Computed values

Calculations on a two-dimensional (2D) nanosheet of FeTe with PBEsol (remark: doubtful) yield an average DOS within approximately ±0.2 eV of the Fermi level of 0.586 states/eV per atom and a near-EF spin polarization of 51.62 %. Calculations on β-Li3N in P63/mmc (+2.25% biaxial strain in the (10-10) plane, other dimensions held) with MACE-MPA-0 (machine-learned potential) yield an energy relative to the unstrained structure of 4.209 meV/atom and a mean in-plane stress (negative in compression) of 3.115 GPa. Calculations on C2Si2SnTi in P3m1, trigonal with PBE (remark: doubtful: it includes the strain energy of another functional's geometry) yield a heat of formation of 0.48 eV atom⁻¹. With PW91, we obtain for Cd2HgZn2S5 in Cm (+0.5% uniaxial strain along [010]) a calculated band gap Eg of 1.05 eV. With PET-OMat-S (machine-learned potential), we obtain for AlN3Sc2 in I4/mmm, tetragonal a bulk modulus B of 198 GPa. Calculations on ordered Al0.25Ga0.75As in Cm, monoclinic (ordered Cm structure with 46% unlike-atom pairs) with PBE+D3(BJ) (remark: doubtful: it includes the strain energy of another functional's geometry) yield an energy difference ΔE with respect to the Cm arrangement having 42% dissimilar-atom pairs of 0.312 meV/atom. With PET-OMat-S (machine-learned potential), we obtain for NbS8Ta2V in Pmmm, orthorhombic (under biaxial strain of -1% in the (001) plane) a mean atomic volume of 19.7 Å^3/atom. With MACE-MPA-0 (machine-learned potential), we obtain for PtNi2 in Cmcm a mean atomic volume of 12.6 Å^3/atom. Calculations on AuTlAsCl in P3m1 with r2SCAN yield a calculated band gap Eg of 0.00 eV. Calculations on N11Na3V6 in P4bm, tetragonal with PBEsol yield a directionally averaged hole effective mass (harmonic mean) of 1.663 m₀. Calculations on ordered Si0.5Ge0.5 in Ama2, orthorhombic (+1.6% axial strain along [100] at fixed cross-section) with GFN1-xTB (tight binding) (remark: without LO-TO splitting) yield an ω_max(Γ) of 409 cm-1. As measured, Si0.5Ge0.5 (diamond-type random alloy, Fd-3m) has a highest zone-centre phonon of 490 cm⁻¹ (film, 300 K, Raman scattering). Calculations on GeNiPt3Si3 in Pm, monoclinic (at a pressure of 2.5 GPa) with r²SCAN+SOC yield an average DOS within approximately ±0.2 eV of the Fermi level of 0.259 states/eV per atom. With PBE+U, we obtain for O7Tl4V2 in P-3m1, trigonal a unit-cell edge length a of 6.092 Å and a c lattice constant of 7.941 Å. Experiment gives it a = 5.939, c = 7.732 Å (293 K, diffraction). With rSCAN, we obtain for Li2Pt in P6_3/mmc, hexagonal an average DOS within approximately ±0.2 eV of the Fermi level of 0.130 states/eV per atom. Calculations on F7Li3Mn in R3m, rhombohedral with PBE+U yield a heat of formation of -2.90 eV atom⁻¹. With GW (G₀W₀@PBE), we obtain for ordered Ga0.5Al0.5Sb in R3m, rhombohedral a calculated band gap Eg of 0.64 eV.